DFT results

tetraindium tritelluride (space group Pnnm), (100) plane strained biaxially by -4.5% / r2SCAN / mean atomic volume 31.2 Å^3/atom; vs expt.: unstrained In4Te3 (Pnnm): volume 31.62 Å³/atom (diffraction)
Mo3Pt12Al (space group P4/mmm) / PBEsol+DMFT / highest long-lived on-site d-electron moment in the paramagnetic (PM) phase 1.037 μB / instantaneous d-shell moment (maximum over sites) 2.051 μB / mass enhancement m*/m 1.367
ordered Mg0.75Hg0.25Se (space group Pmm2) / r2SCAN / B0 50 GPa
Rb2SrF2I2 (space group I4/mmm) / PBEsol / elastic stiffness c13 3.56 GPa / elastic stiffness c33 26.78 GPa / elastic stiffness c44 6.08 GPa / Hill-averaged Poisson ratio 0.244 / longitudinal acoustic velocity (polycrystalline average) 2.874 km s⁻¹ / isotropic aggregate VS 1.673 km s⁻¹
W3S4Se2 (space group P3m1) / HSE06+D3(BJ) / theoretical band gap Eg 1.42 eV
magnesium iron hydride (space group Fm-3m) / HSE06+BSE / median optical transition energy 8.002 eV
intermetallic AuAg4 (space group I4/mmm) / EAM (force field) / lowest Γ-point phonon frequency excluding acoustic modes (imaginary reported as negative) 56.04 cm⁻¹
IrCr2SbO8 (space group Cmmm), +1.5% [001] uniaxial strain / r2SCAN (remark: doubtful) / a-axis length 6.343 Å / lattice parameter b 6.420 Å / cell parameter along the c axis 6.233 Å / mass per unit volume 7.144 g/cm3 / mean nearest-neighbor separation 1.954 Å / min. Cr–1NN distance 1.952 Å
PtTaNbTe6 (space group Cm) / optB86b-vdW / average DOS within approximately ±0.2 eV of the Fermi level 0.263 states/eV per atom
radium bismuth oxide (RaBi2O6) (space group P-31m) / PET-MAD-S 1.6 (machine-learned potential) / elastic stiffness c44 38.79 GPa / Hill-averaged Poisson ratio 0.268 / longitudinal acoustic velocity (polycrystalline average) 3.950 km s⁻¹ / isotropic aggregate VS 2.225 km s⁻¹ / θD from the mean sound velocity 282.4 K
calcium tantalum oxide (Ca2Ta3O8) (space group C2/m) / LDA / enthalpy of formation -3.23 eV per atom
R-phase NiTi (space group P-3) / EAM (force field) (remark: doubtful) / mean atomic volume 14.2 Å^3/atom; vs expt.: volume 13.66 Å³/atom (diffraction)
lanthanum bismuth scandium oxide (LaBiSc2O6) (space group Pmn21), in the LaBiIn2O6 lattice / r2SCAN / theoretical band gap Eg 3.60 eV
NiAs-type barium oxide, (10-10) plane strained biaxially by -3% / LDA / me* 0.50 mₑ; vs expt.: unstrained BaO (phase not stated): electron mass 0.59 m_e (600 K, Hall mobility)
ordered Si0.2Ge0.8 (space group R-3m), P = 1.5 GPa / PET-OMat-S (machine-learned potential) / mean atomic volume 22.6 Å^3/atom
intermetallic AgCu (space group P4/mmm), +2% [100] uniaxial strain, lateral dimensions fixed / EAM (force field) / strain energy Es 4.511 meV per atom / uniaxial stress (tension positive) 4.633 GPa
InN (space group F-43m), at 10 GPa / r2SCAN / a-axis length 4.896 Å / mass per unit volume 7.289 g/cm3 / mean nearest-neighbor separation 2.120 Å / min. In–1NN distance 2.120 Å / maximum first-shell bond length around indium 2.120 Å / (V − V0)/V0 -6.040 %; vs expt.: InN (3C, F-43m) at ambient pressure: a = 4.98 Å (298 K); InN (cubic, F-43m) at ambient pressure: density 6.97 g/cm³ (X-ray)
carbon disulfide (space group P42/mnm), (001) plane strained biaxially by +0.75% / rVV10 / mean atomic volume 25.7 Å^3/atom
BaGeTeO6 (space group P-6c2) / r2SCAN / theoretical direct band gap 4.133 eV
manganese molybdenum nitride (Mn2MoN) (space group R3m) / LDA / average DOS within approximately ±0.2 eV of the Fermi level 1.138 states/eV per atom / mean Fermi velocity ⟨vF⟩ 2.312 10⁵ m/s / spin polarization near EF -4.42 % / maximum site-projected spin moment 0.622 μB
potassium lithium arsenide (K2LiAs) (space group Cmcm) / PBEsol (remark: without LO-TO splitting) / highest Γ-point phonon frequency 485 cm⁻¹
HfFe4Zr (space group F-43m) / r2SCAN / mass per unit volume 9.286 g/cm3 / mean nearest-neighbor separation 2.639 Å / a-axis length 7.065 Å / avg. NN distance at the Zr site (16 neighbors) 2.962 Å
CoPt4Ni3 (space group I4/mmm), at 1.5 GPa / PBEsol / (V − V0)/V0 -0.584 %
ordered Ga0.125Al0.875P0.25As0.75 (space group Pm), (100) plane strained biaxially by +1% / r2SCAN / mean atomic volume 22.5 Å^3/atom